Simulation summary

compound; symmetry; case; theory; remark; result; experiment
Ga2AlSb3; P3m1, trigonal; P3m1 chemical order, 33% hetero-pairs; r2SCANh; -; calculated band gap 0.7 eV; -
B2 zirconium cobalt; Pm-3m, cubic; -; DFT-LDA; -; "density of states within about 0.2 eV of the Fermi level 1.161 states/eV per atom; mean Fermi velocity 3.951 10⁵ m/s; spin polarisation near the Fermi level -6.47 %; largest spin moment on one atom 0.199 μB"; -
Ge2CTe6; C222, orthorhombic; -; DFT (PBE); -; volume 41 Å³/atom; -
CoFe3; P4/mmm, tetragonal; -; r2SCAN meta-GGA; -; "density of states within about 0.2 eV of the Fermi level 0.339 states/eV per atom; mean Fermi velocity 5.580 10⁵ m/s; spin polarisation near the Fermi level -29.14 %; largest spin moment on one atom 2.781 μB"; -
HfIr2NiSi4; Pm; -; DFT (PBE); -; density of states within about 0.2 eV of the Fermi level 0.513 states/eV per atom; -
In4Se3S; P-6m2; -; PBE+D3(BJ); -; formation energy -0.5 eV/atom; -
cadmium diarsenide; Pna2_1, orthorhombic; -; PET-OMat-S (machine-learned potential); without LO-TO splitting; highest zone-center phonon frequency 247 cm-1; -
Ga5AlP6; P3m1, trigonal; [1-100] axis strained uniaxially by +1%; GLLB-SC; -; mean electron effective mass 0.19 m_e; -
CoBN2; P-6m2, hexagonal; -; rev-vdW-DF2; -; volume 11 Å³/atom; -
Sr3AlNbO7; I4mm, tetragonal; -; DFT (PBE); doubtful: it includes the strain energy of another functional's geometry; formation energy -3.0 eV/atom; -
Zn2BiBr; R-3m, rhombohedral; P = 2 GPa; DFT-LDA; -; volume 22 Å³/atom; -
SnMoTe4; P2/m, monoclinic; -; r2SCAN meta-GGA; -; density of states within about 0.2 eV of the Fermi level 0.615 states/eV per atom; -
zincblende cadmium sulfide; F-43m, cubic; [111] axis strained uniaxially by +1%; DFT (PBE); without LO-TO splitting; highest zone-center phonon frequency 216 cm-1; CdS (F-43m): highest zone-centre phonon = 246 cm⁻¹ (film, 4.1 nm, 100 K, in situ resonant Raman)
GaAl3N4; P3m1; +1.6% uniaxial strain along [0001]; DFT (PBEsol); -; "lattice constant a 3.120 Å; lattice constant c 10.24 Å; density 3.974 g/cm³; mean distance to the nearest neighbour 1.907 Å; shortest distance from Ga to its first shell of neighbours 1.929 Å; longest distance from Ga to its first shell of neighbours 1.978 Å"; -
molybdenum diselenide; Pa-3, cubic; P = 1.5 GPa; rev-vdW-DF2; -; "density of states within about 0.4 eV of the Fermi level 0.626 states/eV per atom; spin polarisation near the Fermi level -14.18 %; largest spin moment on one atom 1.663 μB"; -
Al8C4S3O; R3m, rhombohedral; (0001)-plane biaxial strain: +1%; DFT (PBEsol); -; strain normal to the (0001) plane -0.473 %; -